{"formula": "η2-AlCu", "sg": "C2/m", "case": "-1.2% uniaxial strain along [001]", "xc": "PET-MAD-S 1.6 (machine-learned potential)", "average volume per atom [Å^3/atom]": 13.6, "measured": "unstrained AlCu (C2/m): volume 14.03 Å³/atom (diffraction)"}
{"formula": "FeCo2NiAl8", "sg": "P4/mmm", "case": "at 4 GPa", "xc": "MACE-MPA-0 (machine-learned potential)", "average volume per atom [Å^3/atom]": 14.6}
{"formula": "Hf1 O6 Sr2 Zr1", "sg": "Pmm2", "xc": "PBE", "average volume per atom [Å^3/atom]": 14.4}
{"formula": "Sr3TeO6", "sg": "R-3", "xc": "r2SCAN", "average volume per atom [Å^3/atom]": 15.0, "measured": "Sr3TeO6 (P-1): volume 14.36 Å³/atom (296 K, diffraction)"}